DFT results

Compound & Space group & Case & lab value & Method & Remark & Result \\
\hline
Co$_{3}$Cs$_{2}$CuF$_{12}$ & R$\bar{3}$m & - & - & PBE+U & - & energy of formation -2.43 eV per atom \\
Al$_{5}$Ga$_{2}$Sb$_{7}$ & R3m & - & - & r2SCAN+rVV10 & - & mean electron mass 0.12 electron masses \\
CrPd$_{3}$ & I4/mmm & pressure: 10 GPa & - & PBEsol+DMFT & - & computed band gap 0.00 eV \\
CuSnZr$_{6}$ & Pm$\bar{3}$ & - & - & PET-OMAD-S (machine-learned potential) & - & longitudinal speed of sound in a polycrystal 4.533 km/s; transverse speed of sound in a polycrystal 2.288 km/s; elastic Debye temperature 279.3 K \\
In5Te6 & C2/m & - & - & WC & - & density of states within about 0.4 eV of the Fermi level 0.303 states/eV per atom \\
AgAuK$_{2}$Se$_{2}$ & C2/m & - & - & DFT-HSE06 & - & energy of formation -0.80 eV per atom \\
Bi$_{2}$Ge$_{2}$Te$_{5}$ & Cm & - & Bi2Ge2Te5 (P-3m1): formation enthalpy -210 kJ/mol (powder, 298 K, EMF of concentration cells) & BLYP & doubtful: it includes the strain energy of another functional's geometry & energy of formation -0.05 eV per atom \\
NiW$_{8}$ & I4/mmm & - & - & DFT-r2SCAN & - & energy of formation 0.16 eV per atom \\
ordered GeMgS$_{0.5}$Te$_{1.5}$ & P4/mmm & - & - & SevenNet-0 (machine-learned potential) & - & volume 25.5 Å³ per atom \\
B2 MnNi & - & - & - & RPA@PBEsol & doubtful: it includes the strain energy of another functional's geometry & energy of formation -0.16 eV per atom \\
Fe$_{3}$Ni$_{6}$PdPt$_{2}$ & Pmm2 & pressure: 5 GPa & - & DFT-PBEsol & - & net moment 1.13 μB per atom \\
Al$_{2}$GaN$_{4}$Y & Cmmm & - & - & RPA@r2SCAN & - & energy of formation -0.99 eV per atom \\
Br$_{4}$PbTl$_{2}$ & C2/m & -1.2% strain applied along the [100] axis & - & DFT-PBEsol & - & computed band gap 1.75 eV \\
CrCuTa$_{2}$ & P4/mmm & - & - & DFT-HSE06 & without LO-TO splitting & top optical phonon 290 cm⁻¹ \\
AlGa$_{2}$N$_{3}$ & P3m1 & under biaxial strain of +2% in the (0001) plane, other dimensions fixed & AlGa2N3 (alloy, P63mc): band gap 4.09 eV (film, photoluminescence peak) & evGW0@r2SCAN & - & computed band gap 3.92 eV \\
S$_{2}$Se$_{2}$VW & P$\bar{3}$m1 & - & - & r2SCAN+D3(BJ) & - & density of states within about 0.4 eV of the Fermi level 0.184 states/eV per atom; spin polarisation near the Fermi level -45.23 %; shear modulus (Hill average) 35.54 GPa; Young's modulus (Hill average) 87.31 GPa; elastic constant C11 197.9 GPa; elastic constant C12 50.81 GPa \\
Ca2Ti2SnO8 & C2/m & - & - & DFT-HSE06 & doubtful & mean electron mass 1.96 electron masses \\
Al$_{2}$CoRh & P4/mmm & P4/mmm atomic arrangement with 33% mixed pairs & - & DFT-r2SCAN & - & density of states within about 0.4 eV of the Fermi level 0.257 states/eV per atom; spin polarisation near the Fermi level 39.55 %; largest spin moment on one atom 0.553 μB \\
Sn2SiGe2 & R3m & +2.4% biaxial strain in the (0001) plane & - & SevenNet-0 (machine-learned potential) & - & volume 28.4 Å³ per atom \\
CuAl2-type dimolybdenum boride & - & - & - & DFT-HSE06 & - & density of states within about 0.2 eV of the Fermi level 0.466 states/eV per atom \\
F$_{6}$FeNi & R$\bar{3}$ & - & - & MS-PBEl & - & net moment 0.75 μB per atom \\
AsB$_{4}$P$_{3}$ & I$\bar{4}$2m & - & - & DFT-PBEsol & - & volume 12.0 Å³ per atom \\
Cu2SnGeO6 & Pmm2 & -1.5% biaxial strain in the (001) plane, other dimensions held & - & rev-vdW-DF2 & - & density of states within about 0.2 eV of the Fermi level 0.479 states/eV per atom; energy relative to the unstrained cell 4.343 meV/atom; mean in-plane stress, positive in tension -3.348 GPa \\
AuBaCdGe$_{2}$ & I$\bar{4}$m2 & - & - & TM & - & density of states within about 0.2 eV of the Fermi level 0.272 states/eV per atom \\